DFT results

## rock-salt cesium fluoride, geometry: r2SCAN
r2SCANh results
theoretical band gap: 7.0 eV
observed: band gap 10.0 eV

## monoclinic chromium(III) chloride (CrCl$_3$) [C2/m], using the Hubbard-U-corrected r2SCAN-rVV10 structure
r2SCAN0 results
theoretical band gap: 5.1 eV
observed: optical gap 3.1 eV (monoclinic layered, optical transmission)

## iridarsenite (IrAs2) [P21/c], on the r2SCAN structure
HISS results
theoretical band gap: 1.5 eV
observed: optical gap 1.0 eV (300 K, direct, approximate)

## chalcopyrite cadmium tin phosphide [I$\bar{4}$2d]
vdW-DF3-opt2 results
theoretical band gap: 0.2 eV
observed: band gap 1.17 eV (chalcopyrite, 298 K, direct)

## orthorhombic Zn$_2$PN$_3$ [Cmc2$_1$], geometry: r2SCAN
G0W0@r2SCAN results
theoretical band gap: 4.4 eV
observed: band gap 4.2 eV (powder, N K-edge X-ray emission and absorption spectroscopy)

## orthorhombic BaDy$_2$CuO$_5$ [Pnma]
hybrid DFT (HSE06) results
remark: 4f levels left out
theoretical band gap: 3.8 eV

## chalcopyrite copper gallium telluride [I$\bar{4}$2d]
vdW-DF2 results
theoretical band gap: 0.0 eV
observed: band gap 1.23 eV (chalcopyrite)

## alpha-gallium telluride
DFT (r2SCAN) results
theoretical band gap: 1.5 eV
observed: band gap 1.69 eV

## jacobsite (manganese ferrite)
LAK results
theoretical band gap: 0.3 eV
observed: MnFe2O4 (Fd-3m): optical gap 1.5 eV (nanostructure, 6 nm, diffuse reflectance)

## zircon-type lutetium phosphate
r2SCAN+D3 results
theoretical band gap: 6.9 eV
observed: band gap 8.27 eV (approximate)

## germanium (Ge)
HSE06+D3 results
theoretical band gap: 0.9 eV

## pyrochlore lanthanum hafnate [Fd$\bar{3}$m]
LAK results
theoretical band gap: 4.9 eV
observed: La2Hf2O7 (Fd-3m): band gap 5.6 eV (film, photoconductivity)

## Pd(IO3)2 [Pbca], on the r2SCAN+rVV10 structure
HSE06 with spin-orbit coupling results
theoretical band gap: 2.8 eV

## YCd4O(BO3)3 [Cm], on the r2SCAN structure
B3LYP results
theoretical band gap: 4.1 eV

## orthorhombic barium zinc oxysulfide (BaZnOS) [Cmcm]
vdW-DF2 results
theoretical band gap: 2.0 eV
observed: band gap 3.9 eV (powder, diffuse reflectance)

## cubic iron(II) oxide (FeO) [Fm$\bar{3}$m], DFT+U geometry obtained with the r2SCAN functional
CAM-B3LYP results
theoretical band gap: 5.9 eV